Computed values

Compound & Space group & Method & Mean atomic volume [A^3/atom] & expt. \\
\hline
SrIrPtGa₂ & #129 & r2SCAN & 19.4 & - \\
Na₂HoTmS₄ & #10 & r2SCAN & 22.1 & - \\
RaAl4 & I4/mmm & r2SCAN & 24.7 & - \\
ZrS2 & Fd-3m & r2SCAN & 23.9 & - \\
MgZn₄Ga₂ & #2 & r2SCAN & 16.4 & - \\
Ba₇PS₅ & #63 & r2SCAN+rVV10 & 34.2 & - \\
Mg24Zr5 & I-43m & r2SCAN & 22.3 & - \\
ZrPd6Sn & P4/mmm & r2SCAN & 16.0 & - \\
Pb₄SiO₄Br₄ & #14 & r2SCAN & 24.1 & volume = 23.57 Å³/atom (diffraction) \\
NaCoBr₃ & #40 & r2SCAN+U+rVV10 & 30.3 & - \\
C21H21OP & R3 & r2SCAN+rVV10 & 9.4 & volume = 9.99 Å³/atom (293 K, diffraction) \\
C₈H₂₄As₆BiN₂RbS₁₂ & #148 & r2SCAN+rVV10 & 14.2 & - \\
Na₂ZnTi₃O₈ & #160 & r2SCAN & 12.3 & - \\
Y11Ir4In9 & Cmmm & r2SCAN & 24.4 & - \\
YNi₄ZnSn₂ & #166 & r2SCAN & 15.8 & - \\
SrCo4Sb12 & Im-3 & r2SCAN & 22.8 & - \\
C₆H₉N₃O₂ & #19 & r2SCAN+rVV10 & 8.4 & volume = 8.77 Å³/atom (105 K, diffraction) \\
Li2ThSnS4 & P2/m & r2SCAN & 22.3 & - \\
In2As & P-3m1 & r2SCAN+rVV10 & 24.9 & - \\
LaAu₄ & #139 & r2SCAN & 21.8 & - \\
Sc2MgP2 & P4/mbm & r2SCAN & 17.8 & - \\
ZnAl₂ & #164 & r2SCAN & 15.5 & - \\
Ca₂Rh₅Ge₄ & #69 & r2SCAN & 18.1 & - \\
ZrVMn & #38 & r2SCAN & 16.5 & - \\
Sc2ZrCo5B2 & P4/mbm & r2SCAN & 12.1 & - \\
CrMn₂Ru & #225 & r2SCAN & 13.8 & - \\
IrGe₄ & #152 & r2SCAN & 17.5 & - \\
NiPSe & Pmn21 & r2SCAN & 15.8 & - \\
Mn₄Se₃S₂ & #12 & r2SCAN & 19.8 & - \\
Ra2YbWO6 & Fm-3m & r2SCAN+U & 15.2 & - \\
MgPdIn4 & I4/mcm & r2SCAN & 22.2 & - \\
LaRh12B6 & R-3m & r2SCAN & 12.6 & - \\